How well do first-principles methods describe C17H22O5S (P1)?

Volume
- experiment: 9.11 Å³/atom (100 K, diffraction)
- calculated, rVV10: 8.841 Å³/atom
- calculated, PET-OMat-S+D3(BJ) (machine-learned potential): 9.095 Å³/atom
- calculated, r2SCAN+rVV10: 8.7 Å³/atom